Computed values

Compound; Space group; Case; Method; Remark; Result; observed
BiSbSe2Te; -; sheet, +1% biaxial strain in its plane; PBE; -; calculated band gap 0.77 eV; -
WO3; #63; -3% uniaxial strain along [100], other dimensions held; PBE; -; "energy relative to the unstrained cell 8.640 meV/atom; uniaxial stress, positive in tension -6.801 GPa"; -
MoW2TaTe8; #25; -; r2SCAN+rVV10; -; formation energy -0.21 eV/atom; -
LiAsF6; #148; -; LDA; -; calculated smallest direct gap 4.856 eV; -
PtTiSi; #216; -; optB88-vdW; -; "Poisson's ratio (Hill average) 0.324; longitudinal speed of sound in a polycrystal 5.364 km/s; transverse speed of sound in a polycrystal 2.739 km/s; elastic Debye temperature 354.4 K"; -
InAg2Au; #156; +1.2% biaxial strain in the (11-20) plane; PBE; -; "lattice constant a 3.098 Å; lattice constant c 9.543 Å; density 11.24 g/cm³; mean distance to the nearest neighbour 2.929 Å; shortest distance from In to its first shell of neighbours 3.000 Å; longest distance from In to its first shell of neighbours 3.098 Å"; -
YH2Cl; #191; -; PBEsol; -; formation energy -1.28 eV/atom; -
C15 Zn2Zr; -; -; PBE; -; volume 16.5 Å³/atom; volume 16.86 Å³/atom (diffraction)
BiTeI; -; sheet, +0.75% biaxial strain in its plane; LDA; -; lowest optical phonon at the zone centre (negative if imaginary) 72.11 cm⁻¹; -
MoW2O9; #65; +2% biaxial strain in the (001) plane; PBEsol; doubtful: the gap is so narrow that the bands may be inverted; hole mass (harmonic mean over directions) 1.888 m_e; -
orthorhombic GeS; -; +1% uniaxial strain along [001]; rev-vdW-DF2; -; "longest distance from Ge to its first shell of neighbours 2.463 Å; mean transverse strain -0.245 %"; -
NaGaSeTe; P-6m2; -; LDA; -; density of states within about 0.2 eV of the Fermi level 0.988 states/eV per atom; -
Al2In4P5Sb; #6; -4.5% uniaxial strain along [001]; PBE; doubtful: it includes the strain energy of another functional's geometry; energy relative to the unstrained cell 25.57 meV/atom; -
YNbO4; P4/nbm; -; PBEsol; doubtful; hole mass (harmonic mean over directions) 5.210 m_e; -
HfNb2N3; P-3m1; -; optB88-vdW; -; formation energy -1.54 eV/atom; -
ordered Mg0.5Zn0.5O; #156; -1% uniaxial strain along [0001]; PBEsol; -; mean transverse strain 0.320 %; -
ordered Sn0.5Ge0.5; #194; -; PW91; -; "density of states within about 0.2 eV of the Fermi level 0.518 states/eV per atom; mean Fermi velocity 9.776 10⁵ m/s; energy relative to the wurtzite structure 162.4 meV/atom"; -
SiO2; #1; -0.5% biaxial strain in the (001) plane; PBEsol; -; "longest distance from Si to its first shell of neighbours 1.652 Å; strain normal to the (001) plane 0.487 %"; -
NiPt7; #10; +1% biaxial strain in the (001) plane; PBEsol; -; net magnetic moment 0.20 μB/atom; -
NbTa2Li3O9; #164; -; PBE; -; volume 12.5 Å³/atom; -
Ni7CoSi4; #164; at 20 GPa; r2SCAN+rVV10; -; volume 9.8 Å³/atom; -
Hf2S2SeTe; -; sheet, +1.2% biaxial strain in its plane; PBEsol; -; work function 4.94 eV; -
TaSiC2; #186; -; MACE-MPA-0 (machine-learned potential); -; "shear modulus (Hill average) 49.43 GPa; Young's modulus (Hill average) 134.8 GPa; elastic constant C11 244.8 GPa; elastic constant C12 108.2 GPa; elastic constant C13 139.3 GPa; elastic constant C33 225.2 GPa"; -
SnHfSe2Te2; -; sheet, +4.8% biaxial strain in its plane; PBEsol; doubtful; density of states within about 0.2 eV of the Fermi level 0.360 states/eV per atom; -
ordered PtIn1.5Al0.5; #65; -; PBEsol; -; volume 20.5 Å³/atom; -
BiSbS3; -; sheet, on the lattice of BiSbSe3; PBE0@PBE; -; calculated band gap 1.75 eV; -
AlGa3B2N6; #8; -; HSE06@PBE; -; calculated band gap 4.12 eV; -
pseudocubic In2CdSe4; -; -3.6% uniaxial strain along [100], other dimensions held; PBEsol; -; "energy relative to the unstrained cell 5.977 meV/atom; uniaxial stress, positive in tension -1.808 GPa"; -
Bi3Sr4; #220; -; PET-MAD-S 1.6 (machine-learned potential); -; volume 37.3 Å³/atom; volume 36.81 Å³/atom (diffraction)
zinc blende ZnS; #216; -; RPBE+D4+SOC; -; volume 19.3 Å³/atom; volume 19.09 Å³/atom (diffraction)
Ta7Co6; R-3m; +0.75% shear strain between [0001] and [11-20]; PBEsol; -; "mean distance to the nearest neighbour 2.525 Å; shortest distance from Ta to its first shell of neighbours 2.490 Å; longest distance from Ta to its first shell of neighbours 3.127 Å"; -
AlB2-type ScB2; -; -; PBEsol; -; "density of states within about 0.2 eV of the Fermi level 0.306 states/eV per atom; mean Fermi velocity 6.069 10⁵ m/s"; -